Task: estimate the DFT-LDA result for ScB4As5 in R3m (remark: doubtful: it includes the strain energy of another functional's geometry).
Answer: energy of formation -0.05 eV/atom

Task: estimate the DFT (PBE) result for MgIn$_2$HfO$_6$ in P-6m2.
Answer: energy of formation -2.18 eV/atom

Task: estimate the MACE-MPA-0 (machine-learned potential) result for MgZn$_5$O$_6$ in P31m.
Answer: energy of formation -1.77 eV/atom

Task: estimate the DFT (PBEsol) result for YIn$_4$N$_5$ in I4/m (remark: doubtful: it includes the strain energy of another functional's geometry).
Answer: energy of formation -0.24 eV/atom

Q: What does DFT (PBEsol) give for TeSi$_3$O$_8$ in C2?
A: The energy of formation is -2.37 eV/atom.

Q: What does r²SCAN+D3(BJ) give for Mg$_4$PbP$_2$Bi$_2$ in P4/mmm (remark: doubtful: it includes the strain energy of another functional's geometry)?
A: The energy of formation is -0.25 eV/atom.

Task: estimate the DFT (PBE) result for Hg$_3$PO$_4$Cl in P2$_1$3.
Answer: energy of formation -1.30 eV/atom

Q: What does DFT (PBE) give for Rb$_7$MnP$_4$ in Pmn2$_1$?
A: The energy of formation is -0.21 eV/atom.

Task: estimate the vdW-DF-cx result for SnPbS2 in P4mm.
Answer: energy of formation -0.54 eV/atom

Task: estimate the DFT-LDA result for Hf$_2$ZrNbO$_8$ in P-4m2 (remark: doubtful: it includes the strain energy of another functional's geometry).
Answer: energy of formation -3.59 eV/atom

Task: estimate the PBE+U result for Ca$_4$Cr$_6$WO$_{16}$ in C2.
Answer: energy of formation -2.38 eV/atom

Q: What does PBE+D3 give for Ag$_2$BiAsO$_6$ in R3 (remark: doubtful: it includes the strain energy of another functional's geometry)?
A: The energy of formation is -0.69 eV/atom.

Q: What does DFT (PBE) give for CuSnO$_3$ in R-3 (remark: not the ground state)?
A: The energy of formation is -1.02 eV/atom.

Q: What does RPBE give for ZrGeSi2O8 in Cmm2?
A: The energy of formation is -2.18 eV/atom.

Task: estimate the LAK result for LaCuPb in P6$_3$/mmc (remark: doubtful: it includes the strain energy of another functional's geometry).
Answer: energy of formation -0.43 eV/atom

As measured, Si3N4 (Fd-3m) has a formation enthalpy of -776 kJ/mol (powder, oxide melt drop solution calorimetry).
Q: What does DFT-LDA give for γ-Si$_3$N$_4$ (remark: doubtful: it includes the strain energy of another functional's geometry)?
A: The energy of formation is -1.41 eV/atom.

Task: estimate the DFT (PBEsol) result for ordered Si$_{0.3125}$Ge$_{0.6875}$ in P3m1.
Answer: energy of formation 0.03 eV/atom

Task: estimate the DFT (PBEsol) result for Ni2Cu in P-3m1.
Answer: energy of formation 0.03 eV/atom

Q: What does rSCAN give for ScSi$_2$TaO$_8$ in I-4m2 (remark: doubtful: it includes the strain energy of another functional's geometry)?
A: The energy of formation is -3.27 eV/atom.

As measured, Ag3Sb (Pmm2) has a formation enthalpy of 0.841 kJ/mol (298.15 K, solid-state galvanic cell).
Task: estimate the PET-OMAD-S (machine-learned potential) result for Ag$_3$Sb in P-6m2.
Answer: energy of formation 0.15 eV/atom

Q: What does DFT (PBEsol) give for TaNbC in Pm (remark: doubtful: it includes the strain energy of another functional's geometry)?
A: The energy of formation is -0.61 eV/atom.

Task: estimate the PET-OMat-S (machine-learned potential) result for Na$_5$Sb$_5$P$_6$H$_2$ in Cm.
Answer: energy of formation -0.07 eV/atom

Q: What does DFT (PBEsol) give for Ca$_2$TiNbO$_6$ in P4/mmm (remark: doubtful: it includes the strain energy of another functional's geometry)?
A: The energy of formation is -3.11 eV/atom.

Q: What does DFT (PBEsol) give for Ti$_2$NbC$_2$N in I4mm?
A: The energy of formation is -1.17 eV/atom.

Q: What does DFT (PBE) give for LaBiAl$_2$O$_6$ in R32?
A: The energy of formation is -2.65 eV/atom.

Task: estimate the r²SCAN+D3(BJ) result for Al4N3Sb in P3m1 (remark: doubtful: the cell may not be fully relaxed).
Answer: energy of formation -0.76 eV/atom

Task: estimate the DFT-LDA result for ordered Ta$_{0.25}$Nb$_{0.75}$As$_{0.5}$P$_{0.5}$ in Pmm2.
Answer: energy of formation -0.89 eV/atom

Q: What does DFT (PBE) give for Mo$_6$AlPt in Pm-3 (remark: doubtful: it includes the strain energy of another functional's geometry)?
A: The energy of formation is -0.17 eV/atom.

Q: What does MACE-MPA-0 (machine-learned potential) give for ordered Mg$_{0.5}$Hg$_{0.25}$Zn$_{0.25}$O in Imm2?
A: The energy of formation is -1.75 eV/atom.

Measurements on CsNC (Pm-3m) find a formation enthalpy of -27 kcal/mol (298 K).
Q: What does PBEsol+D3(BJ) give for CsNC in Amm2?
A: The energy of formation is -0.28 eV/atom.

Q: What does DFT (PBE) give for PrCoNi3C in P6/mmm?
A: The energy of formation is -0.09 eV/atom.

Q: What does PBE+U give for Mn2SbO4 in P-1?
A: The energy of formation is -1.81 eV/atom.